Simulation summary

When tetragonal HfZr2PbO8 (space group I-42m, No. 121) (pressure: 2.5 GPa) is calculated with HSE06, the calculated direct gap Eg,dir is 3.692 eV.
When GaSb (zincblende, F-43m) is measured, the band gap is 0.75 eV (300 K). We ran HSE06 on GaSb (space group P42/mnm) and found that its calculated direct gap Eg,dir is 0.766 eV.
When rhombohedral Ga7As4Sb3 (space group R3m, No. 160) (pressure: 2 GPa) is calculated with HISS, the calculated direct gap Eg,dir is 0.688 eV.
When AcSCl (space group F-43m) (-1% biaxial strain in the (111) plane) is calculated with PBEsol, the calculated direct gap Eg,dir is 3.709 eV.
We ran PBEsol on AuGaS2 (space group R-3m) and found that its calculated direct gap Eg,dir is 1.314 eV.
We ran HSE06 on GaBiO4 (space group Cmmm) (+2.25% shear strain between [100] and [001]) and found that its calculated direct gap Eg,dir is 1.096 eV, its strain energy per atom is 1.243 meV/atom and its τ_shear is 1.519 GPa.
We ran HSE06 on orthorhombic K2PdSe2 (space group Immm, No. 71) and found that its calculated direct gap Eg,dir is 2.371 eV.
When trigonal GaAl2Sb3 (space group P3m1, No. 156) (pressure: 8 GPa) is calculated with evGW0@r2SCAN, the calculated direct gap Eg,dir is 1.937 eV.
As measured, CuCNS (rhombohedral beta-CuCNS, R3m) has a smallest direct gap of 3.84 eV (film, UV-vis absorption). When 2H β-CuCNS (+3.6% shear deformation between [0001] and [1-100]) is calculated with HSE06, the calculated direct gap Eg,dir is 3.619 eV.
When tetragonal LiCa2NSe (space group P4/mmm, No. 123) is calculated with HSEsol, the calculated direct gap Eg,dir is 1.808 eV.
We ran LDA on MgBiO3 (space group R3) and found that its calculated direct gap Eg,dir is 1.473 eV.
We ran rVV10 on monoclinic SnGe3Se3Te (space group Pm, No. 6) (-1.6% biaxial strain parallel to (001)) and found that its calculated direct gap Eg,dir is 0.572 eV.
When monoclinic Zr2HgI2Br2 (space group C2/m, No. 12) is calculated with HSE06 (remark: doubtful: it relaxed to a cell whose proportions differ from the given one's by over 8%), the calculated direct gap Eg,dir is 1.102 eV and the directionally averaged hole effective mass (harmonic mean) is 1.018 mₑ.
We ran PBEsol on Al5P4As (space group I-4m2) (at 2 GPa) and found that its calculated direct gap Eg,dir is 1.460 eV.
We ran optB88-vdW on monoclinic Cd2Br3Cl3 (space group C2, No. 5) (pressure: 0.5 GPa) and found that its calculated direct gap Eg,dir is 2.124 eV.
When Ca3La4O9 (space group R32) is calculated with MN12-L, the calculated direct gap Eg,dir is 3.213 eV.
We ran HSE06 on spinel cadmium aluminum oxide (+3% shear deformation between [110] and [001]) and found that its calculated direct gap Eg,dir is 4.342 eV.
When orthorhombic KRbAg2O4 (space group Amm2, No. 38) (pressure: 7.5 GPa) is calculated with HSE06, the calculated direct gap Eg,dir is 2.702 eV.
We ran HSE06 on trigonal BaTlO6I (space group P312, No. 149) and found that its calculated direct gap Eg,dir is 3.286 eV.
When Ge5Si (space group Imm2) is calculated with HISS, the calculated direct gap Eg,dir is 1.700 eV.
We ran DD-PBE0 on GaAl3BP5 (space group R3m) (-1% biaxial strain in the (0001) plane) and found that its calculated direct gap Eg,dir is 1.703 eV.
We ran HSE06 on monoclinic KZrAsO5 (space group C2/c, No. 15) and found that its calculated direct gap Eg,dir is 4.999 eV.
When tetragonal Cu3Sc3SiSe8 (space group P-4, No. 81) (-2.4% biaxial strain parallel to (001)) is calculated with PBEsol+U, the calculated direct gap Eg,dir is 1.790 eV.
We ran HSE06 on rhombohedral SrBi2O4 (space group R-3m, No. 166) and found that its calculated direct gap Eg,dir is 3.632 eV.
When rhombohedral Cd5SSe4 (space group R3m, No. 160) is calculated with mBJ, the calculated direct gap Eg,dir is 1.948 eV.
We ran HSE12 on LiSrIrH6 (space group F-43m) and found that its calculated direct gap Eg,dir is 5.205 eV.
When Zn3Pb3Se5Te (space group P3m1) is calculated with evGW@r2SCAN, the calculated direct gap Eg,dir is 1.678 eV.
When Sn2S3Te (space group P-3m1) (+1% biaxial strain in the (0001) plane) is calculated with DD-r2SCANH, the calculated direct gap Eg,dir is 1.436 eV.
We ran HSE06 on trigonal BaSrAl2Ga2O8 (space group P-3, No. 147) (+0.5% biaxial strain parallel to (0001)) and found that its calculated direct gap Eg,dir is 5.355 eV.
We ran HSE12s on monoclinic RbK2NaI4 (space group P2/m, No. 10) and found that its calculated direct gap Eg,dir is 4.655 eV.
Experiment gives unstrained SnO2 (tetragonal, P42/mnm) a band gap of 3.6 eV. We ran PBEsol on cassiterite (stannic oxide) (-4.5% strain applied along the [110] axis) and found that its calculated direct gap Eg,dir is 1.104 eV.
In the lab, unstrained ScCuO2 (3-layer polytype, R-3m) shows an optical gap of 3.88 eV (powder, UV-vis absorption spectra). We ran r2SCAN on 2H-ScCuO2 (space group P6_3/mmc, No. 194) (+2% [0001] uniaxial strain, lateral dimensions fixed) and found that its calculated direct gap Eg,dir is 2.546 eV.